1. HfZrGe₂O₈ (space group Pm, #6): SevenNet-l3i5 (machine-learned potential) (remark: without LO-TO splitting) highest-frequency Γ mode without LO–TO splitting 841 cm-1
2. SrB₂SnO₆ (space group R3̄, #148), constrained to the CaB₂SnO₆ lattice: PBE (remark: without LO-TO splitting) highest-frequency Γ mode without LO–TO splitting 1249 cm-1
3. TiO₂(B) (space group C2/m, #12): PBE (remark: without LO-TO splitting) highest-frequency Γ mode without LO–TO splitting 815 cm-1 [experiment: TiO2 (C2/m): highest zone-centre phonon = 857 cm⁻¹ (nanostructure, Raman spectroscopy)]
4. δ′-NbN: optB86b-vdW (remark: without LO-TO splitting) highest-frequency Γ mode without LO–TO splitting 655 cm-1
5. TiIr₂Al (space group P4/mmm, #123): LDA (remark: without LO-TO splitting) highest-frequency Γ mode without LO–TO splitting 337 cm-1
6. YLuTa₂O₈ (space group P2, #3): MACE-MPA-0 (machine-learned potential) (remark: without LO-TO splitting) highest-frequency Γ mode without LO–TO splitting 783 cm-1
7. Co3Pt (space group Pm-3m), at 10 GPa: SevenNet-l3i5 (machine-learned potential) (remark: without LO-TO splitting) highest-frequency Γ mode without LO–TO splitting 246 cm-1
8. rutile ZnF₂: PBEsol (remark: without LO-TO splitting) highest-frequency Γ mode without LO–TO splitting 506 cm-1 [experiment: highest zone-centre phonon = 522 cm⁻¹ (polarized Raman scattering at room temperature)]
9. Ga₂Al₂AsSb₃ (space group R3m, #160), -2.25% axial strain along [0001] at fixed cross-section: r²SCAN (remark: without LO-TO splitting) highest-frequency Γ mode without LO–TO splitting 347 cm-1
10. TaP (space group I4₁md, #109): LDA (remark: without LO-TO splitting) highest-frequency Γ mode without LO–TO splitting 415 cm-1 [experiment: highest zone-centre phonon = 410.9 cm⁻¹ (non-centrosymmetric body-centred tetragonal (NbAs type), single crystal, 300 K, polarized micro-Raman)]
11. YSc₂Al₂N₅ (space group I4mm, #107): PET-MAD-S 1.6 (machine-learned potential) (remark: without LO-TO splitting) highest-frequency Γ mode without LO–TO splitting 752 cm-1
12. dhcp Al: EAM (force field) (remark: without LO-TO splitting) highest-frequency Γ mode without LO–TO splitting 303 cm-1
13. ordered In₀.₅Sc₀.₅N (space group P4/mmm, #123), constrained to the YScN₂ lattice: LDA (remark: without LO-TO splitting) highest-frequency Γ mode without LO–TO splitting 487 cm-1
14. Al₄Te₂SeS (space group Cm, #8): PBE+D3(BJ) (remark: without LO-TO splitting) highest-frequency Γ mode without LO–TO splitting 454 cm-1
15. TaInO2 (space group P-6m2): SevenNet-0 (machine-learned potential) (remark: without LO-TO splitting) highest-frequency Γ mode without LO–TO splitting 608 cm-1
16. ordered HfSi₀.₇₅Ge₀.₂₅ (space group Cmmm, #65): PET-OMAD-S (machine-learned potential) (remark: without LO-TO splitting) highest-frequency Γ mode without LO–TO splitting 339 cm-1
17. LaLuN2 (space group P4/mmm): LDA (remark: without LO-TO splitting) highest-frequency Γ mode without LO–TO splitting 432 cm-1
18. ordered W₀.₅Mo₀.₅Se₂, 2D sheet, uniaxial strain of +0.75% in the sheet plane, transverse to the shortest primitive vector: MACE-MPA-0 (machine-learned potential) (remark: without LO-TO splitting) highest-frequency Γ mode without LO–TO splitting 315 cm-1
19. InSb: LDA (remark: without LO-TO splitting) highest-frequency Γ mode without LO–TO splitting 180 cm-1 [experiment: highest zone-centre phonon = 179.6 cm⁻¹ (zincblende, 300 K, polarized micro-Raman)]
20. wurtzite BN, -1% isotropic strain within the (101̄0) plane: non-SCC DFTB (tight binding) (remark: without LO-TO splitting) highest-frequency Γ mode without LO–TO splitting 985 cm-1 [experiment: unstrained BN (hexagonal, AA' stacking, P63/mmc): highest zone-centre phonon = 1367 cm⁻¹ (infrared spectroscopy)]
21. ordered HfGe₀.₅Si₁.₅ (space group C2, #5): SevenNet-0 (machine-learned potential) (remark: without LO-TO splitting) highest-frequency Γ mode without LO–TO splitting 276 cm-1
22. In2Ga3N5 (space group C2): PET-MAD-S 1.6+D3(BJ) (machine-learned potential) (remark: without LO-TO splitting) highest-frequency Γ mode without LO–TO splitting 659 cm-1
23. Sr2ScNbO6 (space group Pmm2): MACE-MPA-0+D3(BJ) (machine-learned potential) (remark: without LO-TO splitting) highest-frequency Γ mode without LO–TO splitting 779 cm-1
24. CrNbC₂ (space group P4/mmm, #123): PET-OMat-S (machine-learned potential) (remark: without LO-TO splitting) highest-frequency Γ mode without LO–TO splitting 615 cm-1
25. MoPdGe (space group P4/nmm, #129): MACE-MPA-0 (machine-learned potential) (remark: without LO-TO splitting) highest-frequency Γ mode without LO–TO splitting 173 cm-1
26. In2GaPAs2 (space group I-4m2): PET-OMat-S+D3(BJ) (machine-learned potential) (remark: without LO-TO splitting) highest-frequency Γ mode without LO–TO splitting 312 cm-1
27. ordered Si₀.₅Ge₀.₅ (space group P3̄m1, #164): Tersoff (force field) (remark: without LO-TO splitting) highest-frequency Γ mode without LO–TO splitting 515 cm-1 [experiment: Si0.5Ge0.5 (diamond-type random alloy, Fd-3m): highest zone-centre phonon = 490 cm⁻¹ (film, 300 K, Raman scattering)]
28. half-Heusler YPtBi, under uniaxial strain of +1.6% in the [001] direction: MACE-MPA-0+D3(BJ) (machine-learned potential) (remark: without LO-TO splitting) highest-frequency Γ mode without LO–TO splitting 157 cm-1
29. In₄AlSb₄As (space group Imm2, #44): PET-OMat-S (machine-learned potential) (remark: without LO-TO splitting) highest-frequency Γ mode without LO–TO splitting 298 cm-1
30. In₂GaN₂Sb (space group P3m1, #156): PET-OMAD-S (machine-learned potential) (remark: without LO-TO splitting) highest-frequency Γ mode without LO–TO splitting 662 cm-1
31. Li₂SnPbI₆ (space group P4/mmm, #123): PET-MAD-S 1.6 (machine-learned potential) (remark: without LO-TO splitting) highest-frequency Γ mode without LO–TO splitting 128 cm-1
32. HfSnGe2O8 (space group Cmmm): SevenNet-0 (machine-learned potential) (remark: without LO-TO splitting) highest-frequency Γ mode without LO–TO splitting 779 cm-1